DFT results

crystal & space group & system & theory & remark & result & measured \\
\hline
TiCl2 & Fmm2 & -0.5% biaxial strain in the (010) plane & HSE06+D3 & - & volume 19.0 Å³/atom & - \\
HfV$_{2}$WO$_{10}$ & P4 & - & PET-MAD-S 1.6 (machine-learned potential) & - & bulk modulus 76 GPa & - \\
Ca$_{2}$PdIr$_{3}$Ge$_{2}$P$_{2}$ & C2 & - & PET-OMat-S (machine-learned potential) & - & energy of formation -0.73 eV/atom & - \\
Co$_{4}$Ga & I4/m & under biaxial strain of -1.2% in the (001) plane & LDA & - & energy relative to the unstrained cell 2.613 meV/atom; mean in-plane stress, positive in tension -3.437 GPa & - \\
zinc aluminate spinel & Fd-3m & [110] axis strained uniaxially by +1% & r²SCAN & - & volume 9.5 Å³/atom & unstrained ZnAl2O4 (Fd-3m): volume = 9.44 Å³/atom (diffraction) \\
Ga$_{2}$TeSe & P6$_{3}$mc & +1.6% biaxial strain in (0001), no Poisson relaxation & r²SCAN+D3(BJ) & without LO-TO splitting & top optical phonon 290 cm-1 & - \\
BeSiSb2 & Pmm2 & - & r²SCANh & doubtful: it includes the strain energy of another functional's geometry & energy relative to the I-42d order 2.802 meV/atom & - \\
MoMnIrGe & F-43m & - & rSCAN & doubtful & net moment 0.52 μB/atom & - \\
HfFe$_{2}$In & P4/mmm & - & r²SCAN & - & density of states within about 0.2 eV of the Fermi level 0.860 states/eV per atom; mean Fermi velocity 2.814 10⁵ m/s; spin polarisation near the Fermi level -33.88 %; largest spin moment on one atom 2.645 μB & - \\
YTiCu$_{6}$ & Pmm2 & - & SevenNet-l3i5 (machine-learned potential) & - & energy of formation -0.14 eV/atom & - \\
NaTaF$_{6}$ (sodium hexafluorotantalate) & P4$_{2}$/mcm & - & PET-MAD-S 1.6 (machine-learned potential) & - & volume 13.7 Å³/atom & - \\
C$_{2}$H$_{6}$Cd & P2$_{1}$/c & - & rVV10 & - & volume 10.4 Å³/atom & volume = 11.16 Å³/atom (150 K, diffraction) \\